DFT results

Crystal & Space group & Case & measured & Functional & Remark & Result \\
\hline
CuW4Ta5 & P4/mmm & (110) surface plane, 9.1 Å film & - & DFT-r2SCAN & - & vacuum work function 4.82 eV \\
NiY2Ge6 & Pm & substitutional La impurity at the Y site (LaY) (10-fold site), 1 in 8 & - & r²SCAN+SOC & - & average DOS within approximately ±0.4 eV of the Fermi level 0.263 states/eV per atom \\
NaBC & P63/mmc & (11-20) surface, 5.6 Å film & - & HLE17 & - & ionisation energy 3.44 eV \\
Hg7Se2Te5 & P1 & - & - & DFT-HSE06 & - & calculated occupied-unoccupied gap 0.000 eV \\
copper(I) tetracyanoborate & P-43m & - & a = 5.431 Å (X-ray diffraction) & DFT-r2SCAN & - & a-axis lattice constant 5.385 Å \\
FeLa2LiO6 & R-3 & - & - & DFT-HSE06 & not the ground state & a-axis lattice constant 5.448 Å; length of lattice vector c 13.05 Å \\
Zr2N & P-3m1 & (10-10) surface plane, 5.6 Å film & - & DFT-r2SCAN & - & average nearest-neighbor distance ⟨d_NN⟩ 2.182 Å; film thickness t from the outermost nuclear positions 4.186 Å; shortest interatomic distance d_min 2.115 Å \\
MoZr2HfN4 & P3m1 & neutral Hf vacancy (VHf), 32-atom cell, from the pure elements & - & DFT-PBEsol & - & defect formation enthalpy ΔH_f 2.25 eV \\